Simulation summary

formula, symmetry, system, theory, remark, result, lab value
HfTiN(010) slab, "Cmmm, No. 65", 7.5 Å thick film, DFT (r2SCAN), -, average nearest-neighbour interatomic distance 2.121 Å; z_max − z_min of the slab's atomic positions 6.495 Å; shortest nearest-neighbor distance 2.089 Å, -
Ba2SnO4, "I4/mmm, No. 139", "In atom occupying a Sn lattice site, on 1 of 5 sublattice sites", DFT-PBE, -, total spin magnetic moment of the cell 0.995 μ_B; largest single-site spin moment (m_max) 0.077 μ_B, -
K2PtH4(100) slab, "I4/mmm, No. 139", 14.2 Å thick film, HSE06@PBE, -, calculated minimum direct band gap 3.735 eV, -
AlN, "F-43m, No. 216", "Si atom occupying a N lattice site, on 1 of 27 sublattice sites", DFT-PBE, -, total spin magnetic moment of the cell 1 μ_B; largest single-site spin moment (m_max) 0.184 μ_B, -
Mo2Se3Te, P3m1, "As substituting for Te, 1 in 4", PBE+D3(BJ), "doubtful: the moment doesn't fit the electron count, so bands are partly filled on this k-mesh", calculated largest eigenvalue gap in the neighborhood of the Fermi level 0.544 eV; calculated E_gap (HOMO-LUMO) 0.000 eV, "Mo2Se3Te (alloy, P63/mmc): optical gap = 1.42 eV (1 layer, photoluminescence peak)"
CoPtCu, P3m1, -, MACE-MPA-0 (machine-learned potential), -, formation energy 0.03 eV atom⁻¹, -
CdAs2, I4122, "neutral As-on-Cd antisite, 24-atom cell", DFT (LDA), doubtful, total spin magnetic moment of the cell 0.001 μ_B; largest single-site spin moment (m_max) 0.000 μ_B, -
CdZnSeTe, R3m, "Sb substituting for Zn, 1 in 7", HSEsol, -, largest single-site spin moment (m_max) 0.041 μ_B, -
ordered Sn0.375Ge0.625, "Pm, No. 6", "Sb atom occupying a Sn lattice site (site 6 of 6), x_Sb = 8.33%", DFT (LDA), -, "near-Fermi-level density of states (DOS, window half-width ≈ 0.4 eV) 0.169 states/eV per atom", -
PtZnGa8, -, "(010) film, about 12 Å thick (on the ordered crystal's own axes)", DFT-PBE, -, a 5.677 Å; unit-cell parameter b 5.711 Å; average nearest-neighbour interatomic distance 2.570 Å; thickness t measured between outermost atomic centres 8.727 Å, -
thortveitite-type In2Si2O7(110) slab, -, 10.4 Å thick film, HSE06@PBE, -, calculated minimum direct band gap 4.283 eV, -
BiSbSeTe2, Cm, "(010) surface, 4.3 Å film", DFT-PBEsol, -, calculated minimum direct band gap 1.185 eV, -